Simulation summary

Formula & Space group & Case & Functional & Calculated electronic band gap [eV] & observed \\
\hline
Li₂TeO₄ & Cmmm & - & DFT (r2SCAN) & 2.8 & - \\
tetragonal BiOI & P4/nmm & - & hybrid DFT (HSE06) & 2.3 & band gap = 1.76 eV (indirect) \\
Sc₂Te₃ & Fddd & - & hybrid DFT (HSE06) & 0.7 & - \\
tetragonal Ag₂HgI₄ & - & - & hybrid DFT (HSE06) & 2.2 & Ag2HgI4 (I-4): band gap = 2.45 eV (nanostructure, diffuse reflectance) \\
stibnite Sb2S3 & Pnma & no spin & r²SCAN+rVV10 & 1.5 & Sb2S3 (Pnma): band gap = 1.78 eV (298 K, direct) \\
LaF₃ & P6₃/mmc & - & hybrid DFT (HSE06) & 9.5 & LaF3 (P-3c1): band gap = 9.7 eV \\
trigonal Cs₃Sb₂Cl₉ & P-3m1 & - & G0W0 with spin-orbit coupling & 3.6 & optical gap = 2.96 eV (powder, absorption edge) \\
CdInGaSe₄ & I-4 & - & DFT (r2SCAN) & 1.7 & - \\
CsVOF₄ & P2₁/c & - & r²SCAN+rVV10 & 3.8 & - \\
monoclinic CsSnCl3 & P21/c & - & r²SCAN+rVV10 & 3.2 & optical gap = 3.33 eV (at room temperature, by UV-visible absorption spectroscopy, on a powder) \\
PtTiS₄ & P-3m1 & - & hybrid DFT (HSE06) & 0.9 & - \\
SiTeSe & Cc & - & hybrid DFT (HSE06) & 2.2 & - \\
Na2Al2Si3O10·2H2O & Fdd2 & - & hybrid DFT (HSE06) & 6.4 & - \\
LaAuAl & I4₁md & - & DFT (r2SCAN) & 0.0 & - \\
La₂CBr₂ & R-3m & - & HSE06+D3 & 1.0 & - \\
Li₂Ba₂SiH₂ & P-3m1 & - & HSE06+D3 & 0.2 & - \\
BeThN₂ & I-42d & - & hybrid DFT (HSE06) & 2.2 & - \\
Li₂MgGeO₄ & Pmn2₁ & - & hybrid DFT (HSE06) & 5.8 & band gap = 5.47 eV (orthorhombic Pmn2_1, powder, 300 K, diffuse reflectance spectroscopy) \\
HgInAlTe₄ & I-4 & - & DFT (r2SCAN) & 1.4 & - \\
CsZnSb₂ & P2₁/c & - & DFT (r2SCAN) & 1.1 & - \\
ZrSn & F-43m & - & hybrid DFT (HSE06) & 0.6 & - \\
TiTa₂W & Fm-3m & - & r²SCAN+rVV10 & 0.0 & - \\
Cu₃TeS₃Cl & R3m & - & hybrid DFT (HSE06) & 2.0 & - \\
NaAlS₂ & C2/c & - & hybrid DFT (HSE06) & 4.4 & - \\